Crystal & Space group & Case & measured & Theory & Calculated band gap [eV] \\
\hline
rubidium potassium rhenium oxide (RbK2ReO4) & I-4 & under an applied pressure of 5 GPa & - & GW (G0W0@r²SCAN) & 4.99 \\
thallium niobium oxide (Tl3NbO4) & Imm2 & under an applied pressure of 2 GPa & - & HSE06 & 3.05 \\
ordered ScAsS0.5Te2.5 & R3m & - & - & rVV10 & 0.69 \\
Nb-W-Rh-Al compound NbWRhAl & P4mm & - & - & r²SCAN & 0.00 \\
sodium zirconium arsenide (Na2ZrAs2) & P-3m1 & - & - & HSE06 & 0.39 \\
cubic ReO3 & Pm-3m & at 12 GPa & ReO3 (Pm-3m) at ambient pressure: band gap = 0 eV (a metal, no gap) & HSE06 & 0.00 \\
KNO3 & R3m & - & - & HSE06@PBE & 5.16 \\
ordered K0.25Rb0.75AgSe & I4mm & shear strain of +5.4% between the [001] and [110] directions & - & r²SCANh & 1.49 \\
CoAg4Sn & C2/m & - & - & PBEsol+SOC & 0.00 \\
MnSTe & F-43m & on the lattice of ReSTe & - & HISS & 0.43 \\
hafnium zirconium carbide (HfZrC) & Pmn2_1 & - & - & HSE06 & 0.00 \\
strontium niobium oxide (SrNb2O6) & C2/m & - & SrNb2O6 (P21/c): band gap = 4.18 eV (powder, UV-vis diffuse reflectance absorption edge) & LDA & 3.53 \\
WMoIrCo & Pmmm & +2.4% biaxial strain in the (001) plane & - & GGA-PBEsol & 0.00 \\
ZnBiI & Cmcm & +0.8% uniaxial strain along [001] & - & HSE06+D3(BJ) & 0.48 \\
Ba-Ir-Cu compound BaIr2Cu & Cm & - & - & r²SCAN & 0.00 \\
YAgZn2 & Fm-3m & - & - & HSE06 & 0.00 \\
magnesium cadmium sulfide (MgCd2S3) & P-3m1 & -1.5% biaxial strain parallel to (0001), zero out-of-plane strain & - & LDA & 0.63 \\
ordered In0.5Ga0.5As0.5Sb0.5 & P2_1/m & - & - & optB86b-vdW & 0.00 \\
Ta5NbRh2 & P-4m2 & - & - & HSE12+SOC & 0.00 \\
ThCr2Si2-type LaCo2P2 & I4/mmm & at 6 GPa & LaCo2P2 (I4/mmm) at ambient pressure: band gap = 0 eV (a metal, no gap) & HSE06 & 0.00 \\
SnBrI3 & P2_1 & - & - & HSE06+D3(BJ) & 2.77 \\
wurtzite CdSe & P63mc & - & band gap = 1.75 eV (hexagonal) & r²SCANh & 1.63 \\
tantalum oxide (Ta2O5) & Cmmm & under an applied pressure of 3 GPa & Ta2O5 (Amm2) at ambient pressure: band gap = 4.0 eV (powder, diffuse reflectance) & HSE06 & 3.71 \\
CsLiZrF6 & P312 & - & - & LDA & 7.10 \\
Na3LiSr2Se4 & Cm & - & - & HSE06 & 3.44 \\
tantalum cobalt germanide (TaCoGe) & P4/nmm & - & - & r²SCAN+SOC & 0.00 \\
In2BiSbSe4 & P2/m & +0.8% biaxial strain in the (001) plane & - & r²SCAN+SOC & 0.00 \\
strontium ruthenium phosphide (SrRu2P2) & Fmmm & - & - & PBEsol+DMFT & 0.00 \\
titanium iridium silicide (Ti3Ir2Si3) & P-62m & - & - & PBEsol+DMFT & 0.00 \\
AlSbO4 & P21/c & on the lattice of ScSbO4 & - & HSE06 & 2.38 \\
Pb2GeSSe5 & P3m1 & - & - & HSE12 & 0.00 \\
SrSnV2O8 & P-3m1 & -1.5% biaxial strain in the (11-20) plane & - & r²SCAN & 3.67 \\